Computed values

rutile germanium dioxide [P42/mnm, tetragonal], ε_biax = +1% in the (001) plane by rigid-ion Morse (force field) -> volume 10 Å³/atom; vs experiment: unstrained GeO2 (P42/mnm): volume 9.21 Å³/atom (diffraction)
YScAl2N4 [P4mm] by PBEsol -> energy of formation -1.5 eV/atom
C1 N2 Nb3 [I4/mmm, tetragonal] by PBEsol -> volume 11 Å³/atom
ScAlN2 [P-4m2] by PBEsol -> lowest optical phonon at the zone centre (negative if imaginary) 269.7 cm⁻¹
lithium carbide (LiC) [Immm, orthorhombic], at 4 GPa by PBEsol -> lowest optical phonon at the zone centre (negative if imaginary) 306.2 cm⁻¹
lonsdaleite silicon, at 2 GPa by PBEsol -> bulk modulus 102 GPa; vs experiment: Si (Fd-3m) at ambient pressure: bulk modulus 97.8 GPa (single crystal, 293 K, from single-crystal elastic constants)
omeiite (OsAs2) by rSCAN (remark: doubtful) -> mean electron mass 0.80 m_e
half-Heusler yttrium platinum antimonide, at 1 GPa by PBEsol -> volume 23 Å³/atom; vs experiment: YPtSb (F-43m) at ambient pressure: volume 23.05 Å³/atom (diffraction)
CuAu-ordered GaAlN2, ε_biax = -1% in the (001) plane by HSE06@PBE -> computed band gap 4.2 eV
α-tin, at 1 GPa by PBEsol -> density of states within about 0.2 eV of the Fermi level 0.060 states/eV per atom
intermetallic BaLi5 [P6/mmm, hexagonal] by MACE-MPA-0 (machine-learned potential) -> lowest optical phonon at the zone centre (negative if imaginary) 77.49 cm⁻¹
layered alpha-lithium aluminate, ε_biax = +1.6% in the (11-20) plane by PBE -> computed band gap 6.2 eV